Crystal & Space group & System & Theory & Average volume per atom [A^3/atom] & lab value \\
\hline
hcp Y & P6$_3$/mmc, #194 & -1.5% uniaxial strain along [11-20] & MEAM (force field) & 32.9 & unstrained Y (P63/mmc): volume = 33.01 Å³/atom (diffraction) \\
perovskite-type LaRh$_3$B & - & +1.5% uniaxial strain along [001] & PBEsol & 15.2 & unstrained LaRh3B (Pm-3m): volume = 15.27 Å³/atom (diffraction) \\
tetragonal InAgO & P4/mmm, #123 & - & AM05 & 17.1 & - \\
monoclinic HgInGaTe$_4$ & C2, #5 & - & PET-MAD-S 1.6+D3(BJ) (machine-learned potential) & 33.2 & - \\
paraelectric LiTaO$_3$ & - & +3% biaxial strain in the (0001) plane & PET-OMat-S+D3(BJ) (machine-learned potential) & 11.1 & unstrained LiTaO3 (R3c): volume = 10.56 Å³/atom (diffraction) \\
Pd & - & -1% biaxial strain in the (001) plane & PW91 & 15.2 & unstrained Pd (Fm-3m): volume = 14.71 Å³/atom (diffraction) \\
bcc Fe & Im-3m & at 8 GPa & r2SCAN & 11.2 & Fe (Im-3m) at ambient pressure: volume = 11.77 Å³/atom (300 K, diffraction) \\
CuAu-type NaBi & - & - & PBE & 29.1 & - \\
monoclinic FeCoB$_2$ & P2$_1$/m, #11 & - & PET-OMat-S (machine-learned potential) & 7.9 & - \\
orthorhombic TaW & Cmmm, #65 & -2.25% uniaxial strain along [001] & PBEsol & 16.4 & - \\
orthorhombic Ti$_3$NiSi$_4$ & Pmc2$_1$, #26 & +1% biaxial strain in the (001) plane & LDA & 13.7 & - \\
monoclinic Ca$_2$Br$_3$Cl & Pm, #6 & +1.2% uniaxial strain along [001] & r2SCAN & 31.9 & - \\
hexagonal Ge$_3$Si & P$\bar{6}$m2, #187 & -2% uniaxial strain along [0001] & Tersoff (force field) & 21.7 & - \\
tetragonal LaPdGa$_6$ & P4/mmm, #123 & -1.2% biaxial strain in the (110) plane & PBE & 19.4 & - \\
trigonal MnPdAsCl & P3m1, #156 & at 4 GPa & PBEsol & 16.1 & - \\
hexagonal LiMgPt$_4$ & P$\bar{6}$, #174 & - & PW91 & 15.3 & - \\
monoclinic Si$_2$Ge$_2$SSe$_7$ & Cm, #8 & - & vdW-DF-cx & 22.0 & - \\
CoPd2NiAl4 & I4mm & - & SevenNet-l3i5 (machine-learned potential) & 13.3 & - \\
Sn3SiO8 & P2 & - & rigid-ion Morse (force field) & 10.9 & - \\
rock-salt SrO & - & - & LDA & 16.4 & volume = 17.01 Å³/atom (diffraction) \\
tetragonal Be$_{12}$Pt & I4/mmm, #139 & - & PET-OMat-S (machine-learned potential) & 8.4 & - \\
tetragonal CaZnF$_4$ & P4/mmm, #123 & - & PBE & 12.4 & CaZnF4 (I41/a): volume = 13.00 Å³/atom (diffraction) \\
tetragonal MgSnZn$_2$O$_4$ & P$\bar{4}$2m, #111 & +0.8% uniaxial strain along [001] & PBE & 14.0 & - \\
InAlN2 & P3m1 & - & PBE+D3 & 13.0 & - \\